Pt2V2TiTa3 [I4mm] / DFT (LDA) / density of states within about 0.2 eV of the Fermi level 0.914 states/eV per atom
TaSiSe2 [P63/mmc] / hybrid DFT (HSE06) / bulk modulus 73 GPa
Pb3Ni2IrLa3 [P-62m] / hybrid DFT (HSE06) / computed band gap 0.0 eV
ZnAg4Sr [P-6m2], (0001) in-plane biaxial strain of +1% / DFT (LDA) (remark: doubtful) / density of states within about 0.2 eV of the Fermi level 0.442 states/eV per atom
C18H16N2O4 [P-1], external pressure of 4.5 GPa / r²SCAN+D3(BJ)-ATM (remark: doubtful) / hole mass (harmonic mean over directions) 3.177 m_e
Cu3FeSe2S2 [Cmm2] / DFT (r2SCAN) / net magnetic moment 0.4 μB per atom
NaUSe4 [R-3m] / DFT (LDA) / lowest optical phonon at the zone centre (negative if imaginary) 47.63 cm⁻¹
NbO2 (niobium dioxide) [P-6m2] / r²SCAN+D3(BJ) / volume 12 Å³ per atom [experimental value: NbO2 (I41/a): volume 11.68 Å³/atom (diffraction)]
AlInScLi [Pmmm] / DFT (PBEsol) / density of states within about 0.2 eV of the Fermi level 0.386 states/eV per atom / mean Fermi velocity 6.130 10⁵ m/s
La4CaSrO8 [Amm2] / DFT (PBEsol) (remark: doubtful) / hole mass (harmonic mean over directions) 2.720 m_e
SnZnPb2Te4 [R3m] / AM05 (remark: doubtful: it includes the strain energy of another functional's geometry) / formation energy -0.3 eV per atom
NbTaSr4Li6N8 [C2] / LC-ωPBE / onset of strong absorption (10 per μm) 9.319 eV / reflectance at 589 nm 9.692 % / refractive index at 589 nm 1.904 / extinction coefficient at 589 nm 0.000 / refractive index at 193 nm 2.110 / extinction coefficient at 193 nm 0.000
NiCo4RuNb4 [P4/mmm] / PET-OMat-S (machine-learned potential) / shear modulus (Hill average) 51.40 GPa / Young's modulus (Hill average) 141.3 GPa / elastic constant C11 225.3 GPa / elastic constant C12 179.9 GPa / elastic constant C13 158.2 GPa / elastic constant C33 252.3 GPa
Ti2CuAl3 [P63/mmc], +3.6% shear strain between [11-20] and [0001] / DFT (PBEsol) / mean distance to the nearest neighbour 2.565 Å / shortest distance from Ti to its first shell of neighbours 2.797 Å / longest distance from Ti to its first shell of neighbours 3.215 Å
ZrGeO4 (zirconium germanate) [Cm] / rigid-ion Morse (force field) / lowest optical phonon at the zone centre (negative if imaginary) -68.89 cm⁻¹
PbRb2Br2I2 [I4/mmm] / DFT (PBEsol) / formation energy -1.4 eV per atom